Calculated properties

## Ca1 O2 Pd1 in C2/m
r2SCAN results
ΔEf: -1.88 eV per atom

## Hf3 Pd5 in P4/mmm
r2SCAN results
ΔEf: -0.80 eV per atom

## As1 B7 F56 Sn16 in Cm
r2SCAN+rVV10 results
ΔEf: -2.68 eV per atom

## monoclinic lithium stannate
HSE06 results
ΔEf: -1.91 eV per atom

## Mg1 O4 Te1 in P2/c
HSE06 results
ΔEf: -1.62 eV per atom

## Ag16 Ge8 Mg7 O32 Sn1 in I-4
r2SCAN results
ΔEf: -1.42 eV per atom

## CsCdBr3 in Pnma
r2SCAN+rVV10 results
ΔEf: -1.49 eV per atom
measured: CsCdBr3 (P63/mmc): formation enthalpy -1.54 eV/atom (powder, 298.1 K, solution calorimetry)

## K1 N3 Si2 in Cmc21
r2SCAN results
ΔEf: -1.11 eV per atom